Formula  Symmetry  System  Method  Remark  ω_max(Γ) [1/cm]  observed
monoclinic TaNbAs₄  #8  uniaxial strain ∥ [001]: -3%  MACE-MPA-0 (machine-learned potential)  without LO-TO splitting  265  -
orthorhombic MgScPt  #63  -4.5% biaxial strain parallel to (001), zero out-of-plane strain  PBEsol  without LO-TO splitting  406  -
orthorhombic Si₂CGe  #42  uniaxial strain ∥ [001]: -1.6%  HSE06  without LO-TO splitting  720  -
monoclinic Cs₂Al₂P₂S  #12  +2% isotropic strain within the (001) plane  PBEsol  without LO-TO splitting  413  -
In4As2NP  Cm  at 2 GPa  PBEsol  without LO-TO splitting  469  -
tetragonal BeAg₂TiSe₄  #82  at a pressure of 1 GPa  PBEsol  without LO-TO splitting  471  -
Ru  -  uniaxial strain ∥ [11-20]: +3%  HSE06  without LO-TO splitting  261  -
orthorhombic RbIO₃  #31  in the CsIO₃ lattice  PBEsol  without LO-TO splitting  765  -
AlB2  P6/mmm  +2.4% uniaxial strain along [11-20]  r2SCAN  doubtful; without LO-TO splitting  989  unstrained AlB2 (hexagonal AlB2-type, P6/mmm): highest zone-centre phonon 980 cm⁻¹ (Raman scattering)
RbCu2VS4  Ama2  +6.75% shear strain between [100] and [010]  HISS  without LO-TO splitting  511  -
cubic HfZrMn₄  #216  uniaxial strain ∥ [110]: +0.5%  PET-OMat-S (machine-learned potential)  without LO-TO splitting  310  -
tetragonal La₂Rh₄NiPdB₂  #139  ε = +3% along [001], all other strain components zero  r2SCAN  without LO-TO splitting  578  -
tetragonal Ir₅Cu  #123  -  PBEsol  without LO-TO splitting  241  -
monoclinic Na₂TlInBr₄  #10  ε = +3% along [100], all other strain components zero  PBEsol  without LO-TO splitting  143  -
rhombohedral ScAsO₃  #160  in the YAsO₃ lattice  r²SCAN+D3(BJ)-ATM  without LO-TO splitting  662  -
triclinic AlPS₃Se  #1  +0.8% isotropic strain within the (001) plane  PBEsol  without LO-TO splitting  533  -